First-principles data

PBE gives the (010) face of monoclinic GaAl₂Sb₃ (#8) (thickness t = 6.5 Å) (remark: doubtful) a work function Φ of 4.8 eV.

PBEsol gives cubic Al₃Cu (#221) a calculated band gap of 0.0 eV.

PBE+D3(BJ) predicts that HfSnZrTiS8 (P2/m) has an E_form of -1.3 eV/atom.

PBE predicts that a neutral Nb vacancy in TaNb2Ru9 (P4/mmm) (24-atom cell, from the pure elements) has a formation energy of 4.2 eV.

PET-OMat-S (machine-learned potential) predicts that monoclinic LiSbS₂ (#15) has a cell volume per atom of 22 Å^3/atom.

LAK predicts that a neutral As vacancy in rock-salt AlAs (Fm-3m) (54-atom cell, Al-rich) (remark: doubtful) has a formation energy of 0.4 eV.

PBE predicts that orthorhombic Pb₂ZrSnO₆ (#25) has a cell volume per atom of 15 Å^3/atom.

PBEsol gives the (001) face of orthorhombic Ta₂NbSi₆ (#21) (thickness t = 13.1 Å) a surface formation energy of 2.6 J m⁻².

HSEsol predicts that an iron dopant on a gallium site (site 1 of 2) in trigonal ordered Ga₀.₅Al₀.₅N (#156) (site fraction 1/8) has a calculated width of the largest electronic gap close to EF of 3.045 eV, a calculated E_gap (HOMO-LUMO) of 3.045 eV, a net μ_spin per cell of 5 μ_B and a largest on-site spin moment of 4.011 μ_B.

PBEsol gives the (100) face of tetragonal ordered ZnS₀.₂Se₀.₈ (#119) (thickness t = 7.9 Å) a mean NN distance of 2.361 Å, a slab thickness between the outermost nuclei of 6.489 Å and a separation of the closest pair of atoms of 2.272 Å.

PBE predicts that monoclinic ordered In₀.₅Ga₀.₅Sb (#5) has a calculated E_gap (HOMO-LUMO) of 0.000 eV.

PBE gives an indium dopant on a tin site (next to 4 Hf, 4 Ni and 2 Ti) in orthorhombic HfTiNi₂Sn₂ (#31) (site fraction 1/8) an a-axis length of 4.279 Å, a lattice parameter b of 8.535 Å, a unit-cell parameter c of 6.057 Å, an average distance from the impurity site to the 10 nearest atoms of 2.870 Å and an atomic volume change ΔΩ/Ω0 of 0.320 %.

PET-OMat-S (machine-learned potential) predicts that the (110) face of zincblende gallium nitride (thickness t = 9.5 Å) has a surface formation energy of 1.7 J m⁻².

r2SCAN predicts that the (010) face of orthorhombic CoPd₂Ni₃ (#38) (thickness t = 5.6 Å) has a calculated band gap of 0.0 eV.

TPSS gives cubic Ca₃MgO₄ (#221) (remark: doubtful: it includes the strain energy of another functional's geometry) an E_form of -2.9 eV/atom.

r2SCAN0 gives a neutral germanium antisite on the silicon site (site 2 of 2) in orthorhombic ordered Ge₀.₂₅Si₀.₇₅O₂ (#65) (24-atom host supercell) a calculated width of the largest electronic gap close to EF of 6.675 eV and a calculated E_gap (HOMO-LUMO) of 6.675 eV.

PBEsol predicts that a neutral titanium-site vacancy in cubic barium titanate (35-atom host supercell, chemical potentials taken from the elemental phases) has a formation energy of 14.4 eV.

GW (G0W0@PBE) predicts that cubic magnesium phosphide (#224) has a calculated band gap of 1.7 eV. Experimentally, Mg3P2 (Ia-3) has a band gap of 1.6 eV (approximate value).

PBE gives Mg6As2BiSb (C2) an a-axis length of 9.066 Å, a lattice parameter b of 13.13 Å and a unit-cell parameter c of 6.423 Å.

PBE gives the (101̄0) face of hexagonal titanium (#191) (thickness t = 10.6 Å) a mean NN distance of 2.639 Å, a slab thickness between the outermost nuclei of 8.901 Å and a separation of the closest pair of atoms of 2.572 Å.

PBE gives tetragonal LaCoSi (#129) an a-axis length of 4.045 Å, a unit-cell parameter c of 7.363 Å, a density ρ of 6.229 g/cm³, a mean NN distance of 2.569 Å and a separation of the closest pair of atoms of 2.332 Å. In the lab, LaCoSi (P4/nmm) shows a = 4.064, c = 7.169 Å (polycrystal, X-ray diffraction).

SevenNet-l3i5 (machine-learned potential) gives Sn2Si3C2Ge3 (R3m) (remark: doubtful: it relaxed to a cell whose proportions differ from the given one's by over 8%) an incompressibility of 84 GPa.

PBE predicts that the (110) surface of tetragonal WSi2 (I4/mmm) (6.8 Å film) has a work function Φ of 4.3 eV. Measurements on WSi2 (I4/mmm) find a work function of 4.7 eV (approximate mid-value of reported values).

PBEsol predicts that monoclinic SrSnO₂ (#14) has a density ρ of 5.847 g/cm³, a mean NN distance of 2.210 Å, an a-axis length of 5.074 Å, a lattice parameter b of 10.39 Å, a unit-cell parameter c of 5.140 Å and an interaxial angle β in the conventional cell of 92.60 degrees.